Within r2SCAN meta-GGA, Zr2TeSe [Imma] is found to have a near-Fermi-level density of states (DOS, window half-width ≈ 0.4 eV) of 0.580 states/eV per atom, a maximum zone-centre vibrational frequency of the computational cell of 215.9 cm-1 and an excess enthalpy over a mechanical mixture of P4/nmm ZrSe and P4/nmm ZrTe of 16.66 meV/atom.

Within HSE06 hybrid DFT, Ag2Si2Y [Fmmm, No. 69] is found to have a near-Fermi-level density of states (DOS, window half-width ≈ 0.4 eV) of 0.178 states/eV per atom.

Au8BaCaSr2 [C2/m, No. 12] was studied in r2SCAN meta-GGA, where its near-Fermi-level density of states (DOS, window half-width ≈ 0.4 eV) equals 0.336 states/eV per atom and its maximum zone-centre vibrational frequency of the computational cell equals 156.2 cm-1.

Within HISS, antiperovskite InLa3N [Pm-3m, No. 221] is found to have a near-Fermi-level density of states (DOS, window half-width ≈ 0.4 eV) of 0.359 states/eV per atom and a maximum zone-centre vibrational frequency of the computational cell of 345.4 cm-1.

Within DFT (PBEsol), MgCdSc8Zr2 [I4/mmm] is found to have a near-Fermi-level density of states (DOS, window half-width ≈ 0.4 eV) of 1.400 states/eV per atom.

Within rVV10, S2Se6Te2Zr5 [P3m1, No. 156] is found to have a near-Fermi-level density of states (DOS, window half-width ≈ 0.4 eV) of 0.274 states/eV per atom, a shear modulus (VRH average) of 20.70 GPa, a polycrystalline Young's modulus (Hill) of 51.66 GPa, a second-order elastic constant C11 of 96.39 GPa, a second-order elastic constant C12 of 22.36 GPa and a second-order elastic constant C13 of 12.88 GPa.

Within rVV10, S5Se3V4 [Cm, No. 8] is found to have a near-Fermi-level density of states (DOS, window half-width ≈ 0.4 eV) of 0.629 states/eV per atom, a spin polarization around the Fermi energy of 12.83 %, a shear modulus (VRH average) of 20.59 GPa, a polycrystalline Young's modulus (Hill) of 52.76 GPa, a maximum zone-centre vibrational frequency of the computational cell of 379.8 cm-1 and a highest spin moment of any atom of 0.808 μB.

MnAl12 [Im-3] was studied in AM05, where its near-Fermi-level density of states (DOS, window half-width ≈ 0.4 eV) equals 0.296 states/eV per atom.

Within LDA+SOC, Ir2O8RuV [Immm, No. 71] is found to have a near-Fermi-level density of states (DOS, window half-width ≈ 0.4 eV) of 0.551 states/eV per atom, a highest spin moment of any atom of 0.551 μB and a maximum absolute local orbital moment of 0.028 μB.

Within r2SCAN meta-GGA, Ru10TaTi [Imm2, No. 44] is found to have a near-Fermi-level density of states (DOS, window half-width ≈ 0.4 eV) of 1.015 states/eV per atom, a maximum zone-centre vibrational frequency of the computational cell of 250.4 cm-1 and an excess enthalpy over a mechanical mixture of P-62m TaRu5 and P-62m TiRu5 of 2.522 meV/atom.

Pt8Cu2ZnHg [I4/mmm] was studied in HSE06 hybrid DFT, where its near-Fermi-level density of states (DOS, window half-width ≈ 0.4 eV) equals 0.566 states/eV per atom.

O3SrW [Pm-3m, No. 221] was studied in LDA+U, where its near-Fermi-level density of states (DOS, window half-width ≈ 0.4 eV) equals 0.332 states/eV per atom.

N6Ta2TiV3 [P3m1, No. 156] (on the lattice of TiTa2Nb3N6) was studied in WC, where its near-Fermi-level density of states (DOS, window half-width ≈ 0.4 eV) equals 0.355 states/eV per atom, its spin polarization around the Fermi energy equals -9.97 % and its highest spin moment of any atom equals 0.599 μB.

Cu3AuAg [C2/c] was studied in DFT (PBEsol), where its near-Fermi-level density of states (DOS, window half-width ≈ 0.4 eV) equals 0.283 states/eV per atom, its shear modulus (VRH average) equals 37.99 GPa, its polycrystalline Young's modulus (Hill) equals 105.4 GPa, its maximum zone-centre vibrational frequency of the computational cell equals 233.8 cm-1, its ν_H equals 0.387 and its longitudinal sound velocity v_l (polycrystalline) equals 4.142 km/s.

Within DFT (PBEsol), Co6GaV3Zn2 [Immm, No. 71] is found to have a near-Fermi-level density of states (DOS, window half-width ≈ 0.4 eV) of 0.782 states/eV per atom, a spin polarization around the Fermi energy of 41.86 %, a shear modulus (VRH average) of 79.95 GPa, a polycrystalline Young's modulus (Hill) of 214.3 GPa, a maximum zone-centre vibrational frequency of the computational cell of 283.2 cm-1 and a highest spin moment of any atom of 0.727 μB.

B3N2Sb [P-4m2, No. 115] was studied in DFT (PBEsol), where its near-Fermi-level density of states (DOS, window half-width ≈ 0.4 eV) equals 0.179 states/eV per atom.

MoZr3 [Imma, No. 74] was studied in r2SCAN+D3(BJ)-ATM+SOC, where its near-Fermi-level density of states (DOS, window half-width ≈ 0.4 eV) equals 1.156 states/eV per atom.

AlPtRuTi [I-4m2, No. 119] was studied in DFT (PBEsol), where its near-Fermi-level density of states (DOS, window half-width ≈ 0.4 eV) equals 0.335 states/eV per atom and its maximum zone-centre vibrational frequency of the computational cell equals 385.9 cm-1.

YSe2 [P4/nmm] was studied in optPBE-vdW, where its near-Fermi-level density of states (DOS, window half-width ≈ 0.4 eV) equals 0.161 states/eV per atom.

Within r2SCAN meta-GGA, Pt2B [Pnnm] is found to have a near-Fermi-level density of states (DOS, window half-width ≈ 0.4 eV) of 0.272 states/eV per atom and a maximum zone-centre vibrational frequency of the computational cell of 632.9 cm-1.

Measurements on In (I4/mmm) find a plasma energy of 10.9 eV (unrestricted Drude plus two-Lorentz fit). Within r2SCAN meta-GGA, In [Im-3m, No. 229] is found to have a near-Fermi-level density of states (DOS, window half-width ≈ 0.4 eV) of 0.445 states/eV per atom, a direction-averaged ω_p of 10.77 eV and a direction-averaged ρλ of 6.994 10⁻¹⁶ Ω m².

AsS3Sc4 [I4/mmm, No. 139] was studied in DFT-LDA, where its near-Fermi-level density of states (DOS, window half-width ≈ 0.4 eV) equals 0.438 states/eV per atom.

Within DFT-LDA, NZr2 [Pnnm, No. 58] is found to have a near-Fermi-level density of states (DOS, window half-width ≈ 0.4 eV) of 0.539 states/eV per atom.

Within r2SCAN+rVV10, FeHfMnP2 [F222, No. 22] is found to have a near-Fermi-level density of states (DOS, window half-width ≈ 0.4 eV) of 0.484 states/eV per atom.

Within r2SCAN meta-GGA, ZrTa2Ru6In3 [Cmmm] is found to have a near-Fermi-level density of states (DOS, window half-width ≈ 0.4 eV) of 0.197 states/eV per atom, a maximum zone-centre vibrational frequency of the computational cell of 238.1 cm-1 and an excess enthalpy over a mechanical mixture of P4/mmm TaRu2In and P4/mmm ZrRu2In of -23.99 meV/atom.

Al4Co6NbTa [I4/mmm, No. 139] (-0.75% biaxial strain in the (001) plane) was studied in HSEsol, where its near-Fermi-level density of states (DOS, window half-width ≈ 0.4 eV) equals 0.322 states/eV per atom, its ΔE vs. the undeformed cell equals 1.883 meV/atom and its average in-plane stress (tensile positive) equals -3.433 GPa.

Within WC, Cu4Ni2Sb3Sn3 [R32, No. 155] is found to have a near-Fermi-level density of states (DOS, window half-width ≈ 0.4 eV) of 0.411 states/eV per atom and a maximum zone-centre vibrational frequency of the computational cell of 263.2 cm-1.

Within SOGGA, HfMgPd2 [Cmmm, No. 65] is found to have a near-Fermi-level density of states (DOS, window half-width ≈ 0.4 eV) of 0.591 states/eV per atom.

Au3Pd [Fmmm, No. 69] was studied in r2SCAN+rVV10, where its near-Fermi-level density of states (DOS, window half-width ≈ 0.4 eV) equals 0.298 states/eV per atom.

Within SCAN, AsGa4In2N4Sb [C2, No. 5] is found to have a near-Fermi-level density of states (DOS, window half-width ≈ 0.4 eV) of 0.203 states/eV per atom.

Within TASK, AlCTi2 [R3m, No. 160] is found to have a near-Fermi-level density of states (DOS, window half-width ≈ 0.4 eV) of 0.364 states/eV per atom.

Within HSE12, Cd3Cl4HgTl4 [I-42m, No. 121] is found to have a near-Fermi-level density of states (DOS, window half-width ≈ 0.4 eV) of 0.089 states/eV per atom and an excess enthalpy over a mechanical mixture of P4/nmm HgTlCl and P4/nmm CdTlCl of -2.751 meV/atom.